Computed values

- ordered GaSe₀.₅S₀.₅ (space group P6̄m2, #187): rev-vdW-DF2 calculated band gap 0.85 eV
- half-Heusler SnPdZr: GW (G0W0@PBE) calculated band gap 0.73 eV
- cubic perovskite barium zirconate: GGA-PBE calculated band gap 3.15 eV [experiment: band gap 5.0 eV (perovskite, powder, optical spectroscopy)]
- ordered Ge₂.₅Si₀.₅N₄ (space group Pm, #6), +0.75% strain applied along the [010] axis: GGA-PBE calculated band gap 2.23 eV
- AlInS₃ (space group P6₃/mmc, #194): HSE06@PBE calculated band gap 2.17 eV
- BiSbSe2Cl2 (space group P21/m): HSE06 calculated band gap 2.09 eV
- wurtzite aluminum arsenide (space group P6₃mc, #186), +0.75% strain applied along the [11̄00] axis: HSE06 calculated band gap 2.35 eV [experiment: unstrained AlAs (F-43m): band gap 2.16 eV (298 K)]
- Ge₂SbScTe₅ (space group P3m1, #156): GGA-PBE calculated band gap 0.40 eV
- K2La2Sb2O (space group Imm2): PBE+D3(BJ) calculated band gap 0.00 eV
- ordered MgGe₀.₅Si₀.₅O₃ (space group R3, #146): GW (G0W0@PBE) calculated band gap 6.88 eV
- Zn₄Cu₂AuPt (space group Pmmm, #47): GGA-PBEsol calculated band gap 0.00 eV
- Sn3C2Ge (space group C2221): GGA-PBE calculated band gap 0.00 eV
- bismuth chloride, nanosheet, εyy = +1.6%, other strain components zero, y in-plane and ⊥ shortest lattice vector: LDA calculated band gap 3.30 eV
- AlFe₂W (space group Fm3̄m, #225), lattice parameters set to NbFe₂Al values: GGA-PBEsol calculated band gap 0.00 eV
- ScCu2InO4 (space group C2/m), -2.25% biaxial strain in the (001) plane: GGA-PBEsol calculated band gap 1.22 eV
- full-Heusler Pd₂MnSb: PBE+D2 calculated band gap 0.00 eV
- PtZrTiS6, sheet, +1.5% biaxial strain in its plane: GFN1-xTB (tight binding) calculated band gap 0.71 eV
- C14 Mn₂Ti, +1.2% (0001) biaxial strain: GGA-PBEsol calculated band gap 0.00 eV
- TaMoSTe3 (space group P3m1): rVV10 calculated band gap 0.00 eV
- MgSiNSb (space group P3m1, #156), uniaxially strained by +2% along [0001], zero transverse strain: HSE06 calculated band gap 0.69 eV
- TlCsF₃ (space group Fm3̄m, #225), -2% (001) biaxial strain: HSE06@PBE calculated band gap 2.52 eV
- Ni₅Co₆Rh (space group P3m1, #156): optB88-vdW calculated band gap 0.00 eV
- LiPN₂ (space group I4̄2d, #122): GW (G0W0@PBE) calculated band gap 5.28 eV
- NbHfO₄ (space group P2₁2₁2, #18): LAK calculated band gap 0.00 eV
- γ-lithium metaborate: HSE06@PBE calculated band gap 9.15 eV [experiment: LiBO2 (P21/c): optical gap 7.56 eV (vacuum-UV transmission cutoff)]
- cubic perovskite PZO: HSE06 calculated band gap 3.49 eV
- rock-salt potassium iodide, -0.5% strain applied along the [110] axis: GW (G0W0@LDA) calculated band gap 6.04 eV [experiment: unstrained KI (Fm-3m): optical gap 5.8 eV (lowest absorption peak)]
- T-phase silver niobate, +2% (001) biaxial strain: LDA calculated band gap 0.84 eV [experiment: unstrained AgNbO3 (phase not stated): band gap 2.8 eV (approximate)]
- Pt₂CoRuSi₈ (space group P2/m, #10): r²SCAN calculated band gap 0.00 eV
- KLi2AuO2 (space group P1): vdW-DF-C09 (remark: doubtful: it relaxed to a cell whose proportions differ from the given one's by over 8%) calculated band gap 2.24 eV
- cubic BaSnO3 (space group Pm-3m): LDA (remark: doubtful) calculated band gap 0.99 eV [experiment: band gap 3.1 eV (perovskite)]
- In4As3P (space group P-43m): HSE06 calculated band gap 0.39 eV